At the a photodiode's simulation (drift-diffusion, with HSE06's gap and AMSET on r²SCAN's bands) level, ZnTlAlSiAs4 [I-4, No. 82] (wavelength: 630, thickness: 600, diameter: 10, bias: 0.5, gap: HSE06, bands: semilocal) shows a photodiode cut-off frequency of 51.33 GHz, a QE at 630 nm of 92 %, a bandwidth × quantum efficiency of 47.44 GHz and a saturation current density J_sat of 10105.4 A/cm². According to a learned potential, harmonic, on a structure that the potential relaxed and DFT didn't, hexagonal Gd2O3 [P-3m1] has a lowest Γ-point optical phonon frequency from a machine-learned potential (negative if imaginary) of 107 cm-1, an ω_max(Γ) (MLIP, no LO-TO splitting) of 482 cm-1, a lowest phonon frequency at cell-doubling wavevectors from a machine-learning potential (negative if imaginary) of 66 cm-1, a wavenumber of the largest imaginary mode from a machine-learned force field (written as negative, 0 if absent) of 0 cm-1, a phonon ω_max (MLIP) of 580 cm-1 and a MLIP-predicted mean phonon wavenumber of 288 cm-1. When Gd2O3 (Ia-3) is measured, the highest zone-centre phonon is 569 cm⁻¹ (powder, Raman). According to r²SCAN+rVV10, the (20-3) surface of Na2SnGeI3Br3 [P21/m] has a γ_surf of 0.16 J m⁻². According to r2SCAN, NaLuF4 [P3] has a modulus of rigidity of 48 GPa and an E of 123 GPa. At the r2SCAN level, Na4Ca2LaN2 [P-3m1] (spin-orbit: if heavy) shows a phonon-limited resistivity along the most conductive direction at 300 K of 4.80 μΩ-cm, a resistivity anisotropy ρ_max/ρ_min of 170.41, a r2SCAN Ziman electron-phonon resistivity at 77 K, SOC-corrected where applicable of 1.19 μΩ-cm, a phonon-limited TCR at 300 K (r2SCAN, including any SOC correction) of 0.364 % per K, a Drude relaxation time at 300 K (r2SCAN, with any spin-orbit correction) of 41.9 fs and a plasma frequency (r2SCAN, with any SOC correction) of 4.03 eV. At the r²SCAN+rVV10 level, Sc3SiSe2 [Immm, No. 71] shows a cell volume per atom of 20.3 Å3/atom. According to r2SCAN, Ti2V3C5 [C2/m, No. 12] has a formation enthalpy of -0.72 eV atom⁻¹. According to r²SCAN+U+rVV10, KCoO2 [I-42d] has a bulk elastic modulus of 66 GPa. According to r2SCAN, FeCo2Ni3Pt3 [Imm2, No. 44] has a modulus of rigidity of 86 GPa and an E of 229 GPa. At the r2SCAN level, CoAl3O6 [R3, No. 146] shows an ε_∞ (r2SCAN) of 4.14. At the r²SCAN+rVV10 level, the (130) BaPb4Se5 surface [I4/m, No. 87] shows a γ_surf of 0.34 J m⁻². At the r2SCAN level, the (101) Mg4SiN4 surface [Cmcm, No. 63] shows a γ_surf of 1.36 J m⁻². At the r2SCAN level, MgP4Te [Pc, No. 7] shows an ε_∞ (r2SCAN) of 8.59. At the r²SCAN+rVV10 level, CuAuAsP3 [P-1] shows a cell volume per atom of 17.8 Å3/atom. At the r2SCAN level, ordered Sn0.5Ge0.25Si0.25 [I-42d, No. 122] shows a net spin moment of 0.00 μB/atom. According to r2SCAN, the (21-31) V3CoBe3B2 surface [P-62m, No. 189] (spin-restricted) has a γ_surf of 3.26 J m⁻². According to r2SCAN, the (110) Li2Zn3GeP4 surface [P-42m, No. 111] has an IP of 4.35 eV. At the r2SCAN level, LiSiC2 [I-4m2] shows a modulus of rigidity of 37 GPa and an E of 96 GPa. At the TASK level, ordered NaMg0.5Zn0.5P [Pna2_1, No. 33] shows a calculated electronic band gap of 2.53 eV. At the r²SCAN+U level, the (10-2) surface of LiNiAsO4 [P2/c] shows a γ_surf of 0.59 J m⁻². According to r2SCAN, Y2Si2O7 [Fd-3m, No. 227] has a bulk elastic modulus of 244 GPa. In experiments on Y2Si2O7 (γ, P21/c), the bulk modulus is 112 GPa (ceramic). At the r2SCAN level, ScZr2B4C [R-3m, No. 166] shows a bulk elastic modulus of 217 GPa. At the r²SCAN+D4 level, Sb8Se3 [R-3m] shows a cell volume per atom of 29.4 Å3/atom. According to r²SCAN+rVV10, BaMgHgSb2 [Pnma, No. 62] (temperature: 300) has a largest eigenvalue of κ_lat (r2SCAN, phonon BTE, T = 300 K) of 0.67 W m-1 K-1, a directionally averaged lattice thermal conductivity κ_l at 300 K for a monoisotopic composition (Peierls–Boltzmann equation, r2SCAN) of 0.45 W m-1 K-1, a r2SCAN BTE 4ph share of heat-carrying phonon scattering at T = 300 K of 19.9 %, a thermal-conductivity-weighted median phonon mean free path at 300 K from r2SCAN BTE calculations of 6.7 nm, a κ_L along a at 300 K (BTE, r2SCAN) of 0.29 W m-1 K-1 and a κ_lat,b (300 K, BTE, r2SCAN) of 0.67 W m-1 K-1. According to r2SCAN, KF [Fm-3m, No. 225] has a D_calc of 2.57 g/cm³, a ΔE vs. competing phases of -549 meV atom⁻¹ and a crystal binding energy relative to isolated atoms of 3.79 eV atom⁻¹. When KF (Fm-3m) is measured, the density is 2.48 g/cm³ (carobbiite) and the cohesive energy is 735 kJ/mol, or 3.81 eV per atom (atomization energy of the solid, per formula unit). At the r2SCAN level, the (11-20) surface of BeAlAsTe [P63mc] shows a γ_surf of 0.64 J m⁻². According to r²SCAN+rVV10, MgI [P6_3/mmc, No. 194] has a cell volume per atom of 36.4 Å3/atom. According to r2SCAN, TiMoC2 [R-3m, No. 166] has a formation enthalpy of -0.52 eV atom⁻¹. According to r²SCAN+U, LiNi2O4 [P4332] has a formation enthalpy of -1.23 eV atom⁻¹. At the r²SCAN+rVV10 level, NaLi2Al3(N3)3N3 [Pmn2_1, No. 31] shows a D_calc of 2.42 g/cm³ and a crystal binding energy relative to isolated atoms of 4.67 eV atom⁻¹. According to PBEsol, the (112) NdNi2Si2 surface [I4/mmm, No. 139] (spin-restricted) has a work function Φ of 4.12 eV. At the r2SCAN level, Nb2Zn5Al [P4/mmm, No. 123] shows a D_calc of 7.50 g/cm³, a ΔE vs. competing phases of -5 meV atom⁻¹, a crystal binding energy relative to isolated atoms of 3.25 eV atom⁻¹ and a Fermi-level density of states of 0.27 per eV per atom.